Computed values

- CaSn₂Sb₂ in P3̄m1: PBE (remark: without LO-TO splitting) highest zone-center phonon 115 cm-1
- AuGaSe₂ in R3m: PBE (remark: without LO-TO splitting) highest zone-center phonon 226 cm-1
- GaP (gallium phosphide), (001) biaxial strain, ε = -3%: PBE (remark: without LO-TO splitting) highest zone-center phonon 360 cm-1 [experiment: unstrained GaP (F-43m): highest zone-centre phonon 364.2 cm⁻¹ (far-infrared ellipsometry)]
- GaSb (gallium antimonide), -1.6% uniaxial strain parallel to [001]: LDA (remark: without LO-TO splitting) highest zone-center phonon 230 cm-1 [experiment: GaSb (F-43m): highest zone-centre phonon 226 cm⁻¹ (by Raman scattering, on a bulk sample)]
- Ni₃Au₂Cd₃ in Pmmm, (001) biaxial strain, ε = -0.8%: PBE (remark: without LO-TO splitting) highest zone-center phonon 192 cm-1
- Ge₂ZrHfO₆ in P4/mmm: SevenNet-l3i5 (machine-learned potential) (remark: without LO-TO splitting) highest zone-center phonon 886 cm-1
- CsRbTeI₆ in F4̄3m: PBEsol (remark: without LO-TO splitting) highest zone-center phonon 164 cm-1
- γ-CuTi-type ZrAg: r²SCAN (remark: without LO-TO splitting) highest zone-center phonon 211 cm-1
- SrPbO₃ (strontium plumbate) in Imma: SevenNet-0 (machine-learned potential) (remark: without LO-TO splitting) highest zone-center phonon 567 cm-1
- Sr2ZrTaO6 in P4/mmm: PET-OMat-S (machine-learned potential) (remark: without LO-TO splitting) highest zone-center phonon 707 cm-1
- L12 PdCu3 in Pm-3m: PBEsol (remark: without LO-TO splitting) highest zone-center phonon 250 cm-1
- Zn4SSe2Te in Pmm2: Stillinger-Weber (force field) (remark: without LO-TO splitting) highest zone-center phonon 428 cm-1
- PtNi₃Sn₂Si₂ in Pm: SevenNet-l3i5 (machine-learned potential) (remark: without LO-TO splitting) highest zone-center phonon 384 cm-1
- AlGa₂P₃ in I4̄m2: PBEsol (remark: without LO-TO splitting) highest zone-center phonon 445 cm-1
- NbWS4, sheet, +2.4% biaxial strain in its plane: MACE-MPA-0 (machine-learned potential) (remark: without LO-TO splitting) highest zone-center phonon 376 cm-1
- SnZrO₃ in R3m, (0001) biaxial strain, ε = +1%: r²SCAN (remark: without LO-TO splitting) highest zone-center phonon 567 cm-1
- Ga3AlN4 in Cmmm, on the lattice of Sc3AlN4: PBE (remark: without LO-TO splitting) highest zone-center phonon 517 cm-1
- Sr₂HfRuO₆ in I4/m: SevenNet-l3i5 (machine-learned potential) (remark: without LO-TO splitting) highest zone-center phonon 784 cm-1
- Fe2GaAs in P21: MACE-MPA-0 (machine-learned potential) (remark: without LO-TO splitting) highest zone-center phonon 238 cm-1
- AlB2-type HfB2 in P6/mmm: MACE-MPA-0 (machine-learned potential) (remark: without LO-TO splitting) highest zone-center phonon 720 cm-1
- LaSc in P4/mmm, (001) biaxial strain, ε = -1%: optB88-vdW (remark: without LO-TO splitting) highest zone-center phonon 148 cm-1
- WHfCN in R3m: MACE-MPA-0 (machine-learned potential) (remark: without LO-TO splitting) highest zone-center phonon 554 cm-1
- antifluorite magnesium silicide, at the lattice parameters of Mg₂Ge: PBEsol (remark: without LO-TO splitting) highest zone-center phonon 271 cm-1 [experiment: unstrained Mg2Si (Fm-3m): highest zone-centre phonon 267 cm⁻¹ (at 300 K)]
- NaCl-type aluminum arsenide: PET-MAD-S 1.6 (machine-learned potential) (remark: without LO-TO splitting) highest zone-center phonon 192 cm-1 [experiment: AlAs (zinc blende, F-43m): highest zone-centre phonon 363 cm⁻¹ (Raman)]